Simulation summary

formula; space group; case; measured; method; remark; result
B2 CoFe; Pm-3m; -; ordered moment 2.9 μB (for Fe); DFT (LDA); -; "density of states within about 0.2 eV of the Fermi level 0.940 states/eV per atom; mean Fermi velocity 3.090 10⁵ m/s; spin polarisation near the Fermi level -64.89 %; largest spin moment on one atom 2.528 μB"
orthorhombic Pd3Rb2Se4; Fddd; uniaxially strained by +1% along [010]; -; DFT-r2SCAN; -; calculated smallest direct gap 1.217 eV
monoclinic ordered Sn0.5Si2.5Ge2C; Pm; -1.5% (001) biaxial strain; -; PET-OMAD-S (machine-learned potential); -; volume 17.2 Å³ per atom
tetragonal ordered AlP0.25As0.75; I-42m; -; -; DFT-PBE; -; "density 3.306 g/cm³; mean distance to the nearest neighbour 2.429 Å; lattice constant a 5.675 Å; lattice constant c 11.35 Å; mean distance from the Al site to its 4 nearest neighbours 2.457 Å"
WCrN; P4/nmm; on the lattice of NbCrN; -; rSCAN; -; calculated band gap 0.00 eV
TaW3S7Se; P3m1; -; -; PBE+D3(BJ); -; formation energy -0.96 eV per atom
hexagonal antiperovskite Ba3NaN; -; +3% shear deformation between [0001] and [1-100]; unstrained Ba3NaN (P63/mmc): band gap 0 eV (metallic, no gap); DFT-PBEsol; -; calculated band gap 0.00 eV
cubic PbCdCs2Br6; Fm-3m; -; -; PET-MAD-S 1.6 (machine-learned potential); -; bulk modulus 24 GPa
trigonal ordered In0.25Sc0.25Al0.5N; P3m1; at a pressure of 3 GPa; -; DFT-PBE; -; "lattice constant a 3.312 Å; lattice constant c 10.68 Å; density 4.415 g/cm³; mean distance to the nearest neighbour 1.962 Å; shortest distance from In to its first shell of neighbours 2.090 Å; longest distance from In to its first shell of neighbours 2.181 Å"
orthorhombic Al2In5SbAs6; Imm2; -; -; DFT-PBEsol; -; calculated band gap 0.00 eV
cubic AgLaO3; Pm-3m; -; -; DFT-PBEsol; -; energy relative to the R-3c structure 176.2 meV/atom
Au4Al5Ga3; P-42m; P-42m order with 42% unlike pairs; -; SCAN; doubtful: it includes the strain energy of another functional's geometry; formation energy -0.57 eV per atom
cubic NbKO3; -; uniaxially strained by -2.4% along [111]; -; PBE0; -; calculated smallest direct gap 4.053 eV
chalcopyrite CuBS2; -; +1% (001) biaxial strain; -; DFT-PBEsol; doubtful; strain normal to the (001) plane -1.179 %
rhombohedral CuNi2Co2; R-3m; +3% (0001) biaxial strain; -; DFT-PBEsol; -; volume 11.0 Å³ per atom
rhombohedral Ti3Lu4O12; R-3; under biaxial strain of -3% in the (0001) plane, other dimensions fixed; -; PBE0; -; calculated band gap 5.54 eV
rhombohedral ordered CdS0.6Se0.2Te0.2; R3m; -; -; Stillinger-Weber (force field); -; volume 27.0 Å³ per atom
GaSe; -; sheet; -; DFT-r2SCAN; -; calculated band gap 2.46 eV
rhombohedral MgGeN2; R3m; -; -; DFT-PBEsol; doubtful: the gap is so narrow that the bands may be inverted; hole mass (harmonic mean over directions) 0.284 m_e
NbSe2; -; sheet, -1.2% biaxial strain in its plane; -; DFT-PBE; -; "mean distance to the nearest neighbour 2.606 Å; height between the outermost atoms 3.385 Å; shortest distance from Nb to its first shell of neighbours 2.606 Å; longest distance from Nb to its first shell of neighbours 2.606 Å"
W3MoS8; P-6m2; +2.4% uniaxial strain along [0001], other dimensions held; Mo0.25W0.75S2 (alloy, P63/mmc): optical gap 1.9 eV (1 layer, reflectance contrast at room temperature); B3LYP; -; calculated band gap 1.96 eV
monoclinic Co3RuSi8; C2/m; -; -; DFT-PBE; -; density of states within about 0.4 eV of the Fermi level 0.406 states/eV per atom
PtBi2; I4/mmm; -1% biaxial strain in the (001) plane; -; PBE+D3(BJ); -; strain normal to the (001) plane 1.125 %
hexagonal AuMgP; P-62m; -; -; DFT-PBE; -; volume 17.7 Å³ per atom
tetragonal CsO2; I4/mmm; +2% biaxial strain in the (001) plane; -; SCAN; -; "density of states within about 0.2 eV of the Fermi level 2.316 states/eV per atom; mean Fermi velocity 0.913 10⁵ m/s; energy relative to the unstrained cell 2.627 meV/atom; mean in-plane stress, positive in tension 1.105 GPa"
trigonal TiSiC2; P3m1; -; -; DFT-PBE; without LO-TO splitting; highest zone-center phonon frequency 791 cm⁻¹
orthorhombic MnVZr; Imma; -; -; DFT-PBEsol; doubtful: it includes the strain energy of another functional's geometry; formation energy -0.20 eV per atom
hexagonal GaCo5La; P63/mmc; -; -; DFT-PBE; -; net magnetic moment 0.86 μB per atom
monoclinic ReTaNb2; P2/m; -; -; DFT-PBEsol; -; lowest optical phonon at the zone centre (negative if imaginary) 136.4 cm⁻¹
hexagonal Ga5NiLu3; P-62m; uniaxially strained by +1% along [0001]; -; DFT-PBE; -; mean transverse strain -0.229 %
monoclinic CoPtRu2Si4; Pm; -; -; DFT-PBEsol; doubtful: it includes the strain energy of another functional's geometry; formation energy -0.64 eV per atom
PtCu6Al; R-3m; -; -; SevenNet-l3i5 (machine-learned potential); -; lowest optical phonon at the zone centre (negative if imaginary) 58.35 cm⁻¹